DFT results

According to HSE12, L10 AuCu (space group P4/mmm) has an atomic volume of 14.8 Å^3/atom. When AuCu (P4/mmm) is measured, the volume is 14.39 Å³/atom (diffraction).
According to vdW-DF3-opt2, orthorhombic C1 N3 Zr4 (space group Cmmm) has an atomic volume of 12.2 Å^3/atom.
At the DFT-LDA level, monoclinic Al1 Co1 Si1 (space group P2$_{1}$/m) (pressurized to 6 GPa) shows an atomic volume of 12.5 Å^3/atom.
At the r2SCAN meta-GGA level, trigonal Si3 Sn1 (space group P3m1) shows an atomic volume of 23.5 Å^3/atom.
At the PET-MAD-S 1.6+D3(BJ) (machine-learned potential) level, rhombohedral Mg5 S1 Se1 Te3 (space group R3m) ([0001] axis strained uniaxially by -1.6%) shows an atomic volume of 29.0 Å^3/atom.
At the r2SCAN meta-GGA level, In3P2As (space group Pmm2) shows an atomic volume of 26.6 Å^3/atom.
According to r2SCAN meta-GGA, Al4PAsSb2 (space group I-42m) has an atomic volume of 25.3 Å^3/atom.
According to HSE06 hybrid DFT, MgHg2S3 (space group Cmc21) has an atomic volume of 24.8 Å^3/atom.
According to SevenNet-l3i5 (machine-learned potential), rhombohedral F6 Ga1 V1 (space group R$\bar{3}$) ((0001) biaxial strain, ε = +1.5%) has an atomic volume of 13.3 Å^3/atom.
According to mBEEF, Mg4TeSe3 (space group Pm-3m) (+2% biaxial strain in the (111) plane) has an atomic volume of 22.4 Å^3/atom.
At the DFT (PBEsol) level, tetragonal Ag1 Cd1 Cu1 Se4 Si1 (space group I$\bar{4}$) ([110] axis strained uniaxially by +3.6%) shows an atomic volume of 23.6 Å^3/atom.
At the SevenNet-0 (machine-learned potential) level, V6CN2 (space group P-31m) shows an atomic volume of 10.7 Å^3/atom.
At the MACE-MPA-0 (machine-learned potential) level, hexagonal Al3 Co1 Ge2 Sc3 (space group P$\bar{6}$2m) shows an atomic volume of 16.8 Å^3/atom.
At the PBEsol+D3 level, tetragonal Al3 As2 P1 (space group I$\bar{4}$m2) ((001) biaxial strain, ε = +2%) shows an atomic volume of 22.2 Å^3/atom.
At the HSE06 hybrid DFT level, tetragonal La1 Ni1 O2 (space group P4/mmm) ((001) biaxial strain, ε = -2.4%) (remark: doubtful) shows an atomic volume of 12.7 Å^3/atom.
According to OFR2, trigonal Al1 Ga3 P2 Sb2 (space group P3m1) has an atomic volume of 24.1 Å^3/atom.